## hexagonal WS₂ in P6₃/mmc, +1.2% biaxial strain parallel to (0001)
PBE+D3(BJ) results
remark: without LO-TO splitting
maximum zone-center phonon frequency (no LO-TO splitting): 434 cm^-1
measured: unstrained WS2 (P63/mmc): highest zone-centre phonon 438.3 cm⁻¹ (powder, 300 K, infrared reflectance)

## monoclinic Al₄Cu₃LiO₈ in C2
rigid-ion Morse (force field) results
remark: without LO-TO splitting
maximum zone-center phonon frequency (no LO-TO splitting): 890 cm^-1

## SrAl2Te4 in I422
DFT (PBEsol) results
remark: without LO-TO splitting
maximum zone-center phonon frequency (no LO-TO splitting): 343 cm^-1

## D022 Al₃V, +3.6% biaxial strain parallel to (001)
PET-MAD-S 1.6 (machine-learned potential) results
remark: without LO-TO splitting
maximum zone-center phonon frequency (no LO-TO splitting): 345 cm^-1

## rhombohedral Mg₂AsBr in R3m, pressurized to 6 GPa
DFT (PBE) results
remark: without LO-TO splitting
maximum zone-center phonon frequency (no LO-TO splitting): 367 cm^-1

## Ga₂Se₂Te, 2D form
CHGNet 0.3.0 (machine-learned potential) results
remark: without LO-TO splitting
maximum zone-center phonon frequency (no LO-TO splitting): 239 cm^-1

## trigonal Hg₅CdS₃Te₃ in P3m1
Stillinger-Weber (force field) results
remark: without LO-TO splitting
maximum zone-center phonon frequency (no LO-TO splitting): 329 cm^-1

## orthorhombic AgMo in Cmmm, -2.4% uniaxial deformation along [100]
DFT (PBE) results
remark: without LO-TO splitting
maximum zone-center phonon frequency (no LO-TO splitting): 194 cm^-1

## cubic Rb₃Sb in Fm-3m, pressurized to 2 GPa
PBE+D3 results
remark: without LO-TO splitting
maximum zone-center phonon frequency (no LO-TO splitting): 97 cm^-1

## nitratine (NaNO₃), pressurized to 6 GPa
PET-OMat-S (machine-learned potential) results
remark: without LO-TO splitting
maximum zone-center phonon frequency (no LO-TO splitting): 1416 cm^-1
measured: NaNO3 (R-3c): highest zone-centre phonon 1384 cm⁻¹ (powder, film, micro-Raman)

## cubic CuWK₂F₆ in Fm-3m
CHGNet 0.3.0 (machine-learned potential) results
remark: without LO-TO splitting
maximum zone-center phonon frequency (no LO-TO splitting): 513 cm^-1

## cubic MgO in Fm-3m
DFT (r2SCAN) results
remark: without LO-TO splitting
maximum zone-center phonon frequency (no LO-TO splitting): 399 cm^-1
measured: highest zone-centre phonon 401 cm⁻¹ (rocksalt, powder, IR absorption)

## orthorhombic SnPbSTe in Pmmn, +1.2% uniaxial deformation along [001]
PET-OMat-S (machine-learned potential) results
remark: without LO-TO splitting
maximum zone-center phonon frequency (no LO-TO splitting): 165 cm^-1

## BeCd2HgSe4 in Pm
PET-OMAD-S (machine-learned potential) results
remark: without LO-TO splitting
maximum zone-center phonon frequency (no LO-TO splitting): 472 cm^-1

## orthorhombic Sn₂Si₃CGe₄ in Imm2
GFN1-xTB (tight binding) results
remark: without LO-TO splitting
maximum zone-center phonon frequency (no LO-TO splitting): 461 cm^-1

## Li2PdAu in Fm-3m
DFT (r2SCAN) results
remark: without LO-TO splitting
maximum zone-center phonon frequency (no LO-TO splitting): 426 cm^-1

## tetragonal Ni₆CoMn in P4/mmm
MEAM (force field) results
remark: without LO-TO splitting
maximum zone-center phonon frequency (no LO-TO splitting): 317 cm^-1

## SiGe in P3m1
GFN1-xTB (tight binding) results
remark: without LO-TO splitting
maximum zone-center phonon frequency (no LO-TO splitting): 433 cm^-1
measured: Si0.5Ge0.5 (diamond-type random alloy, Fd-3m): highest zone-centre phonon 490 cm⁻¹ (film, 300 K, Raman scattering)

## TiCo6Ge3Si3 in P3m1
MACE-MPA-0 (machine-learned potential) results
remark: without LO-TO splitting
maximum zone-center phonon frequency (no LO-TO splitting): 415 cm^-1

## trigonal ordered In₀.₅Ga₀.₅N in P3m1
GFN1-xTB (tight binding) results
remark: without LO-TO splitting
maximum zone-center phonon frequency (no LO-TO splitting): 466 cm^-1

## Cu3Au-type Cu₃Pd, +1% biaxial strain parallel to (001)
MEAM (force field) results
remark: without LO-TO splitting
maximum zone-center phonon frequency (no LO-TO splitting): 211 cm^-1

## TiZrCN in P4/mmm, -1.5% uniaxial strain along [100]
SevenNet-0 (machine-learned potential) results
remark: without LO-TO splitting
maximum zone-center phonon frequency (no LO-TO splitting): 522 cm^-1

## trigonal Al₂InSb₃ in P3m1
SevenNet-l3i5 (machine-learned potential) results
remark: without LO-TO splitting
maximum zone-center phonon frequency (no LO-TO splitting): 269 cm^-1

## hexagonal Al₃Ti₂C₄ in P6₃/mmc
PET-MAD-S 1.6 (machine-learned potential) results
remark: without LO-TO splitting
maximum zone-center phonon frequency (no LO-TO splitting): 902 cm^-1